DFT results

Calculations on the (010) surface plane of orthorhombic ordered CoP0.5As0.5 (Pmn21) (5.2 Å film) with SevenNet-l3i5 (machine-learned potential) yield a surface energy per unit area of 1.57 J/m2.
Calculations on a film, in (10-10) orientation, of GaAs (about 10 Å thick, with P for the outermost As) with HSE06@PBE yield an electron affinity (EA) of 3.77 eV.
Calculations on an ultrathin sheet of rhombohedral PbSnSe2Te (R3m) (1 layer) with optB86b-vdW yield a DOS within ~0.2 eV of EF of 0.483 states/eV per atom.
Calculations on the (10-10) surface plane of cinnabar-type HgTe (15.1 Å film) with DFT-PBE yield an ionization potential of 5.16 eV. As measured, HgTe (F-43m) has an ionisation energy of 5.5 eV (photoelectric threshold).
With DFT-PBE, we obtain for the (100) surface plane of rutile-type SiO2 (12.7 Å film) a ⟨dNN⟩ of 1.755 Å, a slab thickness d between the centres of the outermost atoms of 12.39 Å and a smallest interatomic separation of 1.700 Å.
Calculations on an ultrathin sheet of monoclinic TaWS2Te2 (Cm) (1 layer) with r²SCAN+rVV10 (remark: doubtful) yield a WF of 5.68 eV.
Calculations on Cl substituting for S (Cl(S)) in shandite Ni3Sn2S2 (1 in 8) with DFT-PBEsol (remark: doubtful) yield a DOS within ~0.4 eV of EF of 0.452 states/eV per atom.
With DFT (LDA), we obtain for trigonal HgTl2C2 (P-3m1) a DOS within ~0.4 eV of EF of 0.476 states/eV per atom.
With MACE-MPA-0 (machine-learned potential), we obtain for the (11-20) surface plane of hexagonal ordered Ta0.5Nb0.5C (P-6m2) (7.6 Å film) a surface energy per unit area of 2.22 J/m2.
With DFT-PBE, we obtain for tetragonal LaCu2Si2 (I4/mmm) a DOS within ~0.2 eV of EF of 0.288 states/eV per atom.
Calculations on the (11-20) surface plane of rhombohedral GeTe (6.3 Å film) with DFT (LDA) yield a surface energy per unit area of 0.54 J/m2.
With DFT-PBEsol, we obtain for hexagonal WMo2N3 (P-6m2) a lattice parameter along the a axis of 2.845 Å, a c-axis length of 8.527 Å, a density of 11.61 g cm⁻³, a ⟨dNN⟩ of 2.155 Å and a smallest interatomic separation of 2.147 Å.
Calculations on an ultrathin sheet of 2H-WSSe (1 layer) with rev-vdW-DF2 (remark: doubtful) yield an electron affinity (EA) of 4.21 eV.
Calculations on a neutral Ru-on-Si antisite in inverse Heusler Mn2RuSi (F-43m) (32-atom cell, from the pure elements) with MACE-MPA-0 (machine-learned potential) yield an E_f of 2.27 eV.
With DFT-PBEsol, we obtain for the (100) surface of PdNiSi2 (Pmn21) (8.5 Å film) a DOS within ~0.2 eV of EF of 0.425 states/eV per atom.
Calculations on the (110) surface plane of tetragonal TiCrN2 (P4/mmm) (4.2 Å film) with DFT-PBEsol yield a magnetization M of 0.50 μ_B/atom.
Calculations on orthorhombic Ga2AlSb3 (C2221) with rSCAN yield a theoretical widest gap in the density of states around EF of 0.830 eV and a theoretical energy gap between occupied and unoccupied states of 0.830 eV.
Calculations on Al substituting for Si (Al(Si)) in rhombohedral Ca2Mg3Si (R-3m) (1 in 4) with DFT-PBE yield an energy of substitution of 0.04 eV.
Calculations on Ga substituting for Si (Ga(Si)) (site 5 of 5) in monoclinic Si5C3Ge2 (Cm) (6.67% Ga) with DFT-PBEsol yield a DOS within ~0.4 eV of EF of 0.158 states/eV per atom.
With DFT-PBE, we obtain for the (010) surface plane of zuktamrurite (FeP2) (11.3 Å film) (remark: doubtful) a theoretical minimum direct band gap of 0.303 eV.
With DFT-PBE, we obtain for Sc substituting for Ti (Sc(Ti)) in monoclinic TiNbSiGe (Cm) (1 in 8) a lattice parameter along the a axis of 8.907 Å, a lattice constant b of 3.644 Å, a c-axis length of 4.661 Å, an average distance from the impurity site to the 12 nearest atoms of 2.907 Å and a relative change in volume per atom of 0.915 %.
With RPBE, we obtain for neutral Cu at an interstitial site (Cu(i)) in cubic Li6ZnCl8 (Fm-3m) (30-atom cell, from the pure elements) an E_f of 2.73 eV.
With DFT-r2SCAN, we obtain for Cd substituting for Al (Cd(Al)) (site 5 of 5) in trigonal ordered W0.5Mo0.5Al5 (P312) (1 in 40) a DOS within ~0.4 eV of EF of 0.184 states/eV per atom.
Calculations on trigonal BiTeI (P3m1) with PBE+D3(BJ) yield a formation enthalpy of -0.50 eV/atom. Experiment gives it a formation enthalpy of -82.58 kJ/mol (298 K, EMF data of Aliev and Babanly 2008).
With DFT-PBE, we obtain for a film, in (0001) orientation, of Fe3Co2 (about 8 Å thick ({111} on the underlying cubic axes), with Pt for the outermost Co) a DOS within ~0.2 eV of EF of 0.855 states/eV per atom, a spin polarization near the Fermi level of -63.17 % and a maximum site-projected spin moment of 2.873 μB.
Calculations on the (11-20) surface of CdCuS2 (P3m1) (5.7 Å film) with DFT-PBE yield a WF of 5.59 eV.
Calculations on the neutral Cd vacancy (V(Cd)) (site 5 of 6) in monoclinic Cd6SSe5 (Cm) (24-atom cell, from the pure elements) with DFT-PBE yield an E_f of 3.39 eV.
With DFT-PBEsol, we obtain for the (11-20) surface plane of WC-type NbN (7.4 Å film) a surface energy per unit area of 3.21 J/m2.
Calculations on monoclinic CrPS4 (C2/m) with HSE03 yield a maximum site-projected spin moment of 3.059 μB. In experiments on CrPS4 (C2/m), the ordered moment is 2.8 μB (for Cr, 3 K, neutron powder diffraction).
Calculations on an ultrathin sheet of alpha-GeS (1 layer) with rev-vdW-DF2 yield an energy of cleavage of 0.50 J/m2.
With PBEsol0, we obtain for the (010) surface of Mg2ZnO3 (Immm) (8.6 Å film) an ionization potential of 6.42 eV.
Calculations on the (111) surface plane of cubic MoCo3 (Pm-3m) (6.1 Å film) with DFT-PBEsol yield a magnetization M of 0.37 μ_B/atom.